Computed values

GeSi7 (space group C2/m) by HSE06 => computed largest energy gap near the Fermi level 0.853 eV, computed occupied-unoccupied gap 0.853 eV
K₄AuCuAs₂ (space group No. 12), neutral copper self-interstitial (Cuᵢ), 32 atoms per supercell by r²SCAN => computed largest energy gap near the Fermi level 0.945 eV, computed occupied-unoccupied gap 0.000 eV
LiO (space group No. 136), potassium-for-lithium substitution (K_Li), substituted fraction x = 1/16 by DD-PBE0 => computed largest energy gap near the Fermi level 7.776 eV, computed occupied-unoccupied gap 7.776 eV [expt.: undoped LiO (P63/mmc): optical gap = 3.0 eV (powder, 295 K, UV/Vis diffuse reflectance)]
CdZn3O4 (space group P21), F substituting for O (site 1 of 4), 1 in 16 by LDA => computed largest energy gap near the Fermi level 0.450 eV, computed occupied-unoccupied gap 0.000 eV [expt.: CdZn3O4 (alloy, P63mc): band gap = 2.46 eV (film, near-band-edge luminescence)]
LiFeTi₂O₆ (space group No. 146), sodium-for-lithium substitution (Na_Li), substituted fraction x = 1/4 by HSE06 (remark: not the ground state) => computed largest energy gap near the Fermi level 3.683 eV, computed occupied-unoccupied gap 3.683 eV, net magnetic moment of the simulation cell (spin only) 20 μ_B, largest local spin magnetic moment μ_spin 4.164 μ_B
O1-NiO2 (space group P-3m1) by HSE06+D3(BJ) => computed largest energy gap near the Fermi level 2.349 eV, computed occupied-unoccupied gap 2.349 eV
Na₂TlAs (space group No. 11) by r2SCAN+rVV10 => computed largest energy gap near the Fermi level 0.437 eV, computed occupied-unoccupied gap 0.437 eV
CuAlSTe (space group No. 9), iodine-for-tellurium substitution (I_Te), substituted fraction x = 1/10 by PBEsol+D3(BJ) => computed largest energy gap near the Fermi level 1.121 eV, computed occupied-unoccupied gap 0.000 eV